Formula  Space group  Case  Functional  Remark  Result  experiment
MgSO4  Pmn2_1  silver substituting for magnesium (AgMg), 1 out of 4  HLE17  -  computed largest Eg near the Fermi energy 5.582 eV; computed occupied-unoccupied gap 0.250 eV  -
RbAgPtF6  P312  neutral silver interstitial (Ag_i), 27-atom supercell  HSE12s  -  computed largest Eg near the Fermi energy 3.461 eV; computed occupied-unoccupied gap 0.000 eV  -
K2AlH5  P4/mmm  tin substituting for aluminum (SnAl), 1 out of 4  DFT-HSE06  doubtful: the moment doesn't fit the electron count, so bands are partly filled on this k-mesh  computed largest Eg near the Fermi energy 1.783 eV; computed occupied-unoccupied gap 0.000 eV; net magnetic moment of the simulation cell (spin only) 0.750 μB; maximum local spin moment 0.179 μB  -
wurtzite-stannite MgCu2SiSe4  -  -  HISS  -  computed largest Eg near the Fermi energy 2.721 eV; computed occupied-unoccupied gap 2.721 eV  -
cubic BaSnO3  Pm-3m  Sc substituting for Ba, 14.3% Sc  HLE16  -  computed largest Eg near the Fermi energy 0.994 eV; computed occupied-unoccupied gap 0.000 eV  undoped BaSnO3 (Pm-3m): band gap 3.15 eV (powder, diffuse reflectance)
Cd7HgSe7Te  Cm  neutral selenium vacancy (VSe) (site 7 of 7), 32-atom supercell  DFT-PBEsol  -  computed largest Eg near the Fermi energy 0.569 eV; computed occupied-unoccupied gap 0.569 eV  -
GeAs2Te4  R-3m  vanadium substituting for germanium, 1 out of 4  evGW0@r2SCAN  doubtful  computed largest Eg near the Fermi energy 0.203 eV  -
Tl3Cu3Ta2S8  P1  -  DFT-r2SCAN  -  computed largest Eg near the Fermi energy 2.064 eV; computed occupied-unoccupied gap 2.064 eV  -
LiAgGa2Se4  I-4  I substituting for Se, 1 in 20  DFT-HSE06  -  computed largest Eg near the Fermi energy 2.109 eV; computed occupied-unoccupied gap 0.000 eV  undoped Li0.5Ag0.5GaSe2 (alloy, I-42d): band gap 2.2 eV
stibnite Sb2S3  -  -  HSE06+D3(BJ)  -  computed largest Eg near the Fermi energy 1.815 eV; computed occupied-unoccupied gap 1.815 eV  band gap 1.7 eV (orthorhombic, 300 K)
CuAlTe2  I-42d  Ni substituting for Al, 25% Ni  DFT-r2SCAN  -  computed largest Eg near the Fermi energy 1.250 eV; computed occupied-unoccupied gap 0.000 eV  undoped CuAlTe2 (I-42d): band gap 2.06 eV (approximate)
Al2Te3  I4_1md  neutral tellurium vacancy (VTe) (2-fold site), 40-atom supercell  DFT-PBEsol  -  computed largest Eg near the Fermi energy 1.270 eV; computed occupied-unoccupied gap 1.270 eV  undoped Al2Te3 (phase not stated): band gap 2.4 eV
Ga7N2P2As3  P1  O substituting for N (site 2 of 2), 1 in 4  DFT-PBEsol  -  computed largest Eg near the Fermi energy 0.378 eV; computed occupied-unoccupied gap 0.000 eV  -
Ga5AlP5As  P3m1  -  DFT-PBEsol  -  computed largest Eg near the Fermi energy 1.039 eV; computed occupied-unoccupied gap 1.039 eV  -
In2AlAs3  C222_1  -  vdW-DF3-opt1  -  computed largest Eg near the Fermi energy 0.221 eV; computed occupied-unoccupied gap 0.221 eV  -
CaSn4Se5  Immm  neutral selenium vacancy (VSe) (site 1 of 3), 30-atom supercell  r2SCAN+rVV10  -  computed largest Eg near the Fermi energy 0.220 eV; computed occupied-unoccupied gap 0.220 eV  -
Na2MnSiSe4  P-4  neutral manganese antisite on the sodium site (MnNa) (site 3 of 3), 32-atom supercell  DFT-HSE06  -  computed largest Eg near the Fermi energy 2.667 eV; computed occupied-unoccupied gap 0.122 eV; net magnetic moment of the simulation cell (spin only) 4 μB; maximum local spin moment 4.485 μB  -
Na2TlAs  P2_1/m  -  evGW@r2SCAN  -  computed largest Eg near the Fermi energy 0.438 eV; computed occupied-unoccupied gap 0.438 eV  -
β-Ge3N4  P63/m  Ni substituting for Ge, 4.17% Ni  DFT-HSE06  doubtful  computed largest Eg near the Fermi energy 1.113 eV  -
orthorhombic CaGeO3 perovskite  -  zinc substituting for calcium (ZnCa), 1 out of 8  HISS  -  computed largest Eg near the Fermi energy 5.147 eV; computed occupied-unoccupied gap 5.147 eV  -
In4AlAsSb4  P1  -  DFT-HSE06  -  computed largest Eg near the Fermi energy 0.462 eV; computed occupied-unoccupied gap 0.462 eV  -
HfSn3O8  Cm  -  DFT-HSE06  -  computed largest Eg near the Fermi energy 4.089 eV; computed occupied-unoccupied gap 4.089 eV  -
Mg2Zn3S5  Imm2  neutral sulfur interstitial (S_i), 30-atom supercell  DFT-HSE06  -  computed largest Eg near the Fermi energy 3.426 eV; computed occupied-unoccupied gap 3.426 eV  -
montebrasite (LiHAlPO5)  -  silicon substituting for aluminum (SiAl) (site 1 of 2), 1 out of 4  GW (G₀W₀@r2SCAN)  -  computed largest Eg near the Fermi energy 5.287 eV; computed occupied-unoccupied gap 2.050 eV  -